We ran HSE06 on palmierite-type Ba3Nb2O8 [R-3m] (-1.6% biaxial strain in the (0001) plane) and found that its calculated minimum direct band gap is 6.294 eV.

When MgBeGe2P4 [I-4] (+1% (110) biaxial strain) is calculated with PET-OMAD-S (machine-learned potential) (remark: without LO-TO splitting), the highest phonon wavenumber at q = 0 (without LO–TO splitting) is 528 1/cm.

When BAl2P2As [P3m1] is calculated with rSCAN (remark: doubtful: it includes the strain energy of another functional's geometry), the formation energy from the elements is -0.31 eV atom⁻¹.

When Si5GeSn4 [I-4m2] (at 2 GPa) is calculated with PET-OMat-S (machine-learned potential), the volume is 25.8 Å^3/atom.

We ran PBEsol on ZnSe [P3m1] (+3% (0001) biaxial strain) and found that its softest optical mode frequency at q = 0 (negative if unstable) is 25.75 1/cm.

When BaWO3 [Pm-3m] is calculated with r2SCAN+SOC, the electronic DOS in a window of about ±0.2 eV centered on the Fermi energy is 0.336 states/eV per atom.

When Ba2SrCa3Mg6 [C2/m] is calculated with HSE06, the formation energy from the elements is -0.03 eV atom⁻¹.

When Sb4AlN5 [R3m] is calculated with r2SCAN, the volume is 19.1 Å^3/atom.

When CoAl2 [P-62m] is calculated with PBEsol, the volume is 12.8 Å^3/atom.

We ran r2SCAN on LaGaOSeS [P21/m] and found that its formation energy from the elements is -2.09 eV atom⁻¹.

When La2Sc4In3Ga3 [I4/mmm] is calculated with r2SCAN+SOC, the calculated E_gap is 0.00 eV.

We ran PBEsol on ZrPt2 [Immm] and found that its formation energy from the elements is -0.99 eV atom⁻¹.

We ran HSE06+BSE on tialite (Al2TiO5) and found that its E_b (lowest direct exciton) is 1.135 eV, its lowest optically allowed excitonic transition energy is 3.912 eV and its refractive index at 589 nm including excitonic effects is 2.067. Experiment gives it a refractive index of 1.98 (orthorhombic, at 589 nm, least principal value).

When Mo4Al [I4/m] is calculated with PBEsol, the volume is 15.1 Å^3/atom.

When orthorhombic PdSi (-1% (001) biaxial strain) is calculated with r2SCAN (remark: without LO-TO splitting), the highest phonon wavenumber at q = 0 (without LO–TO splitting) is 384 1/cm.

We ran HSE06 on Pd2Si [P-62m] and found that its electronic DOS in a window of about ±0.2 eV centered on the Fermi energy is 0.167 states/eV per atom.

We ran PET-OMat-S (machine-learned potential) on BaPbTe2 [R-3m] and found that its softest optical mode frequency at q = 0 (negative if unstable) is 41.52 1/cm.

When LaPtI [P-3m1] is calculated with rVV10, the volume is 33.2 Å^3/atom.

We ran PBEsol on MnWV4 [F-43m] and found that its bulk modulus is 201 GPa.

We ran PET-MAD-S 1.6 (machine-learned potential) on Na5LiTePo2 [Imm2] and found that its formation energy from the elements is -1.03 eV atom⁻¹.

We ran r2SCAN on MnIr2 [Cmmm] (+1.2% strain applied along the [010] axis) and found that its magnetic moment per atom is 0.93 μB per atom.

We ran PBEsol on MgPbSnSe3 [P3m1] and found that its volume is 25.2 Å^3/atom.

When InTaO4 [Cmmm] ([010], [100] shear strain component = +3%) is calculated with PET-OMat-S (machine-learned potential), the E_strain is 1.047 meV/atom and the stress in shear is 0.938 GPa.

When Pt4AuCuSn2 [Amm2] (keeping the Ni4AuCuSn2 lattice) is calculated with HSE06, the calculated E_gap is 0.00 eV.

When CsLiSnBr4Cl2 [C2] is calculated with HSE06, the crystallographic density D_x is 3.275 g/cm^3, the ⟨d_NN⟩ is 2.649 Å, the lattice parameter along the a axis is 6.822 Å, the lattice parameter b is 12.00 Å, the c-axis lattice parameter is 8.048 Å and the lattice parameter β (conventional cell) is 92.37 deg.

We ran r2SCAN on rhombohedral perovskite BiAlO3 (remark: without LO-TO splitting) and found that its highest phonon wavenumber at q = 0 (without LO–TO splitting) is 743 1/cm.

When ZrSiC2 [R3m] is calculated with PBEsol (remark: doubtful: the cell is unstable against strain in DFT), the elastic tensor component C11 is 282.6 GPa, the elastic tensor component C12 is 93.04 GPa, the elastic tensor component C13 is 96.62 GPa, the elastic tensor component C33 is 362.5 GPa and the elastic tensor component C44 is -18.23 GPa.

When CsZnSb [P63/mmc] is calculated with r2SCAN (remark: without LO-TO splitting), the highest phonon wavenumber at q = 0 (without LO–TO splitting) is 197 1/cm.

When BaMn2Sb2 [I4/mmm] is calculated with r2SCAN (remark: not the ground state; doubtful: it relaxed to a cell whose proportions differ from the given one's by over 8%), the electronic DOS in a window of about ±0.2 eV centered on the Fermi energy is 0.565 states/eV per atom, the spin polarization near the Fermi level is -41.55 % and the largest atomic spin magnetic moment is 4.422 Bohr magnetons. When it is measured, the ordered moment is 3.83 μB (for Mn, at 6 K, by neutron diffraction, on a single crystal).

When V4GaSiN2 [P-6m2] is calculated with PBEsol, the intrinsic resistivity at 300 K is 44.6 uOhm cm.

When Fr2AuCl5 [P4/mmm] (on the lattice of Fr2CuCl5) is calculated with PBEsol, the ⟨d_NN⟩ is 2.721 Å and the mean bond length between the Au site and its 6 nearest neighbours is 2.451 Å.

We ran r2SCAN on CuInS2 [R3m] and found that its formation energy from the elements is -0.59 eV atom⁻¹. Experiment gives CuInS2 (I-42d) a formation enthalpy of -222 kJ/mol (give or take 0.034, from 902 to 1,110 K, by Knudsen-cell mass spectrometry).